compound & symmetry & case & experiment & theory & remark & volume [Å3/atom] \\
\hline
FeCo4Ni8 & C2/m & - & - & MEAM (force field) & - & 11.1 \\
ZnSiBiSb & I212121 & - & - & vdW-DF3-opt2 & - & 29.1 \\
NbIr3 & P63/mmc & - & NbIr3 (Pm-3m): volume 14.75 Å³/atom (diffraction) & r2SCAN & - & 14.8 \\
Y2CoAgO6 & R-3 & - & - & PET-OMat-S (machine-learned potential) & - & 12.1 \\
Ni2CoGe & F-43m & - & - & r2SCAN & - & 11.0 \\
La2NiCuGe2 & P-6m2 & - & - & MACE-MPA-0 (machine-learned potential) & - & 22.0 \\
TiNbCo4Ag2 & P-4m2 & - & - & LDA & - & 12.5 \\
Ta2TiCo9 & R3m & - & - & LDA & - & 11.0 \\
Cd5Hg3S8 & P3m1 & ordered, space group P3m1, 38% unlike pairs & - & r2SCAN & - & 25.7 \\
Hf2Zr2CN3 & P3m1 & +1.5% (0001) biaxial strain & - & PBEsol & - & 12.1 \\
MgCuAgZn6 & Cm & +0.75% (010) biaxial strain & - & SevenNet-l3i5 (machine-learned potential) & - & 15.4 \\
Ag7Ga2 & P-3m1 & - & - & SevenNet-0 (machine-learned potential) & - & 17.7 \\
Cu2ZnGeTe4 & Aem2 & - & - & MACE-MPA-0 (machine-learned potential) & - & 28.4 \\
LaFe2CoC & P4/mmm & - & - & PBEsol & - & 12.2 \\
Cu6TaVTe8 & P-4m2 & +3% (110) biaxial strain & - & MACE-MPA-0 (machine-learned potential) & - & 28.2 \\
Pt3AgSi6 & R-3m & - & - & PBEsol & - & 16.4 \\
CdHfF6 & R-3 & - & - & PET-OMat-S (machine-learned potential) & - & 19.2 \\
C8H9NSe & P-1 & -0.75% biaxial strain in the (001) plane & - & PET-OMat-S+D3(BJ) (machine-learned potential) & - & 10.1 \\
Ca2NiN2 & I4/mmm & - & volume 15.56 Å³/atom (297 K, diffraction) & r2SCAN & - & 15.4 \\
Cu3CS4 & I-42m & - & - & r2SCAN & - & 15.3 \\
PdCuIn2 & P-6m2 & - & - & PBEsol & - & 17.6 \\
Al2Ti2O7 & C2/c & - & - & SevenNet-l3i5 (machine-learned potential) & doubtful: it relaxed to a cell whose proportions differ from the given one's by over 8% & 12.7 \\
YCr2AlO6 & R3 & ordered, space group R3, 62% unlike pairs & - & PET-OMat-S+D3(BJ) (machine-learned potential) & not the ground state & 10.6 \\
Hf4ZnGaN2 & P-6m2 & under uniaxial strain of +3% in the [11-20] direction & - & r2SCAN & - & 15.6 \\